{"formula": "CrB-type niobium monoboride", "case": "C at the B position, 1 in 14", "xc": "DFT-PBEsol", "average DOS within approximately ±0.4 eV of the Fermi level [states/eV per atom]": 0.259}
{"formula": "TiNiSi2", "sg": "Pmn21", "case": "(100) facet, 5.7 Å film", "xc": "vdW-DF-cx", "remark": "doubtful: it includes the strain energy of another functional's geometry", "surface energy per unit area [J/m2]": 1.86}
{"formula": "GaAlN2", "sg": "R-3m", "case": "(11-20) facet, 7.3 Å film", "xc": "DFT (LDA)", "VBM depth below vacuum [eV]": 4.78}
{"formula": "RbGdS2", "sg": "R-3m", "xc": "DFT-PBEsol", "net spin moment [Bohr magnetons per atom]": 1.75}
{"formula": "Ge2Si3", "sg": "C2/m", "case": "(001) facet, 16.0 Å film, hydrogen-capped", "xc": "DFT (LDA)", "VBM depth below vacuum [eV]": 4.84}
{"formula": "2H-MoTe2", "sg": "P63/mmc", "case": "Bi substituting for Te, 1 in 16", "xc": "rev-vdW-DF2", "lattice constant a [angstrom]": 3.539, "length of lattice vector c [angstrom]": 13.90, "avg. dopant–NN distance (3 neighbors) [angstrom]": 2.866, "lattice volume change on a per-atom basis [%]": -0.864}
{"formula": "tungsten disulfide", "sg": "P63/mmc", "case": "2D slab, 1 layer", "lab value": "WS2 (monolayer, P63/mmc): band gap 2.41 eV (monolayer, 20 K, reflectance contrast spectroscopy)", "xc": "RPBE", "computed energy band gap [eV]": 1.97}
{"formula": "SiGe", "sg": "P3m1", "xc": "DFT-PBE", "lattice constant a [angstrom]": 3.954, "length of lattice vector c [angstrom]": 6.519}